r2SCAN+rVV10 predicts that HfSeTe in No. 156 (+1% (0001) biaxial strain) has an atomic volume of 29 Å³/atom.
r2SCAN+rVV10 gives MoSeTe in P63mc an atomic volume of 23 Å³/atom.
PET-OMat-S (machine-learned potential) gives ordered Ta0.5Nb0.5Rh2Al3 in No. 139 an atomic volume of 15 Å³/atom.
DFT (r2SCAN) predicts that WNb in P21/m has an atomic volume of 17 Å³/atom.
rVV10 gives SnMgGe2O6 in No. 146 an atomic volume of 13 Å³/atom.
DFT (r2SCAN) predicts that Ag2GaAl2 in P-3m1 has an atomic volume of 18 Å³/atom.
TM gives HfAg2 in P4/nmm (at 2.5 GPa) an atomic volume of 18 Å³/atom.
MACE-MPA-0+D3(BJ) (machine-learned potential) predicts that RbCdIrBr4Cl2 in C2 has an atomic volume of 32 Å³/atom.
DFT-PBEsol gives Cs2SnCl4Br2 in C2/m an atomic volume of 33 Å³/atom.
HISS+SOC gives AlPd2Nb in No. 123 an atomic volume of 15 Å³/atom.
hybrid DFT (HSE06) predicts that 2-MnP4 in P-1 (+1% biaxial strain in the (010) plane) has an atomic volume of 15 Å³/atom. As measured, unstrained MnP4 (P-1) has a volume of 14.61 Å³/atom (diffraction).
hybrid DFT (HSE06) predicts that Cs3FBr2 in No. 164 has an atomic volume of 41 Å³/atom.
rVV10 gives PCl3 in No. 173 (external pressure of 1 GPa) an atomic volume of 26 Å³/atom.
hybrid DFT (HSE06) gives LiCuGa2Se2S2 in C2 (-2.4% biaxial strain in the (010) plane) an atomic volume of 20 Å³/atom.
hybrid DFT (HSE06) predicts that LaNiGe2 in R-3m has an atomic volume of 19 Å³/atom.
DFT (r2SCAN) predicts that BiKSSe in No. 160 has an atomic volume of 29 Å³/atom.
MACE-MPA-0 (machine-learned potential) predicts that ordered Ge0.625Sn0.375 in No. 160 has an atomic volume of 27 Å³/atom.
DFT-PBEsol predicts that ordered Ga0.2Al0.8Sb in No. 119 has an atomic volume of 29 Å³/atom.
r2SCAN+D3(BJ) gives ordered Hg0.5Zn0.5SiP2 in No. 82 an atomic volume of 20 Å³/atom.
DFT-PBEsol predicts that AuSrP in No. 194 has an atomic volume of 22 Å³/atom.
DFT-PBEsol gives InGaAlP3 in Imm2 an atomic volume of 22 Å³/atom.
BEEF-vdW gives Pb2S3 in No. 12 (remark: doubtful) an atomic volume of 29 Å³/atom.
r2SCAN0 predicts that Cd6BeSeTe6 in No. 160 has an atomic volume of 32 Å³/atom.
MACE-MPA-0 (machine-learned potential) predicts that La4NiPt3Si4 in C2 has an atomic volume of 22 Å³/atom.